Q: What does LDA give for CrHfN4Ti2 (P2/m, #10) (+0.8% biaxial strain in the (001) plane)?
A: The density of states within about 0.2 eV of the Fermi level is 0.435 states/eV per atom, the spin polarisation near the Fermi level is -13.78 %, the largest spin moment on one atom is 1.321 μB, the energy relative to the unstrained cell is 2.011 meV/atom and the mean in-plane stress, positive in tension is 4.386 GPa.

Q: What does rev-vdW-DF2 give for PbSe (Pm-3m, #221)?
A: The volume is 26.4 Å³/atom.
When PbSe (Fm-3m) is measured, the volume is 28.45 Å³/atom (120 K, diffraction).

Q: What does PBE give for BaCeO2F2 (R3m) (+1% biaxial strain in the (10-10) plane)?
A: The lattice constant c is 21.07 Å, the density is 5.635 g/cm³, the mean distance to the nearest neighbour is 2.350 Å, the shortest distance from O to its first shell of neighbours is 2.064 Å, the longest distance from O to its first shell of neighbours is 2.925 Å and the strain normal to the (10-10) plane is -1.180 %.

Q: What does PBE give for BiNaSeTe (R3m, #160)?
A: The mean electron effective mass is 0.15 m_e.

Task: estimate the HSE06 result for a sheet of CdBiSbTe4.
Answer: ionization energy 5.24 eV

Q: What does PBEsol give for Co2CuRu (P-6m2, #187)?
A: The net magnetic moment is 0.64 μB/atom.

Q: What does PET-OMat-S (machine-learned potential) give for Ba2MnTaO6 (P4/mmm)?
A: The shear modulus (Hill average) is 81.96 GPa, the Young's modulus (Hill average) is 201.4 GPa, the elastic constant C11 is 288.9 GPa, the elastic constant C12 is 77.98 GPa, the elastic constant C13 is 78.02 GPa and the elastic constant C33 is 137.4 GPa.

Q: What does PBEsol give for GeO4Si (C2221, #20) (-1% uniaxial strain along [001])?
A: The hole mass (harmonic mean over directions) is 2.562 m_e, the energy relative to the unstrained cell is 0.351 meV/atom and the uniaxial stress, positive in tension is -0.407 GPa.